Simulation summary

When a two-dimensional structure of 2H-cadmium(II) iodide (number of layers: 2) is calculated with PET-OMAD-S+D3(BJ) (machine-learned potential), the cleavage energy is 0.37 J/m^2.

When the (110) surface of CsTlClBr in P4mm (13.7 Å film) is calculated with PBE, the computed electronic band gap is 3.29 eV.

We ran LDA on V_Hf^0 in ordered Hf0.5Zr0.5O2 in P-4m2 (24-atom simulation cell) and found that its total spin moment per cell is 4 μ_B and its highest spin magnetic moment among all atomic sites is 0.596 μ_B.

We ran PBE0@PBE on the (110) surface of α-SnS in Pnma (5.7 Å film) and found that its ionization potential (IP) is 6.05 eV. As measured, SnS (Pnma) has an ionisation energy of 4.71 eV (single crystal, 300 K, XPS).

We ran PW91 on gray arsenic and found that its cell volume per atom is 22.5 Å^3/atom. When it is measured, the volume is 21.53 Å³/atom (diffraction).

When 2H-gallium monosulfide is calculated with PBE0@PBE, the computed direct gap E_g,dir is 3.267 eV. Measurements on it find a smallest direct gap of 3.05 eV.

We ran r²SCAN on Ge_Si^0 (site 2 of 2) in ordered Pt2Ge0.25Si0.75 in C2/m (24-atom simulation cell) and found that its average outward movement of the atoms coordinating the defect site is 0.045 Å and its largest atomic shift in the host crystal is 0.054 Å.

We ran r²SCAN on Zn2SnSiO6 in R3 and found that its formation energy per atom is -2.04 eV atom⁻¹.

When rhombohedral germanium monoselenide in R3m is calculated with LDA (remark: doubtful: it includes the strain energy of another functional's geometry), the formation energy per atom is -0.25 eV atom⁻¹. In the lab, GeSe (Pnma) shows a formation enthalpy of -50.3 kJ/mol (298.15 K).

When Sn substituting for Al (site 3 of 4) in Al4Se3S in P3m1 (1 in 16) is calculated with r2SCAN+D3(BJ) (remark: doubtful), the substitution energy is 1.79 eV.

When alpha-gallia is calculated with LDA, the unit-cell edge length a is 4.961 Å, the cell length c is 13.33 Å, the D_calc is 6.574 g/cm³, the average nearest-neighbor distance is 1.916 Å and the mean separation ⟨d⟩ between gallium and its 6 closest neighbors is 1.987 Å. In the lab, it shows a = 4.982, c = 13.439 Å (corundum) and a density of 6.44 g/cm³ (corundum, calculated from unit cell).

When Bi2OS2 in P4/nmm is calculated with MACE-MPA-0+D3(BJ) (machine-learned potential), the cell volume per atom is 21.5 Å^3/atom.

When the (110) surface of chalcopyrite copper indium ditelluride (film thickness 4.5 Å) is calculated with PET-OMat-S (machine-learned potential), the surface energy γ is 0.26 J/m^2.

We ran r²SCAN on the (001) surface of cobalt(II) tantalate in P42/mnm (film thickness 18.0 Å) and found that its magnetic moment is 0.33 μB per atom.

We ran r²SCAN on Ta_Zr (site 2 of 2) in ordered Zr1.5Ti0.5N in Amm2 (1/12 substitution) and found that its DOS near E_F (about ±0.4 eV) is 0.459 states/eV per atom.

When Ta_Na in BaNaP6 in Cm (1/4 substitution) is calculated with PBE, the substitution energy is 1.36 eV.

When a two-dimensional structure of TaV2S6 is calculated with PBEsol (remark: doubtful: the cell and its end members may not have kept one structure), the mixing energy relative to isostructural TaS2 and VS2 sheets is 6.372 meV/atom.

We ran LDA on a neutral Ir vacancy in IrPt in R-3m (32-atom cell, Pt-rich) and found that its ΔE_f is 1.54 eV.

We ran SCAN on ScInO3 in Pna21 and found that its formation energy per atom is -2.84 eV atom⁻¹.

We ran WC on a two-dimensional structure of ordered MoS1.5Te0.5 (remark: doubtful) and found that its CBM depth below vacuum is 4.52 eV.

When a two-dimensional structure of boehmite (HAlO2) in Cmc21 (1-layer slab) is calculated with PBE+D3(BJ), the CBM depth below vacuum is 1.41 eV.

We ran r²SCAN on Ga_Si in ordered Si0.5Ge0.25Sn0.25 in P-4m2 (1/16 substitution) and found that its computed maximum gap around the Fermi energy is 0.235 eV and its computed highest occupied to lowest unoccupied eigenvalue gap is 0.000 eV.

We ran PET-OMat-S (machine-learned potential) on the (010) surface of Fe2CoPt in Immm (film thickness 4.3 Å) and found that its surface energy γ is 1.87 J/m^2.

We ran r2SCAN+rVV10 on Pb3SnSeTe3 in P4/mmm (remark: doubtful) and found that its computed highest occupied to lowest unoccupied eigenvalue gap is 0.032 eV.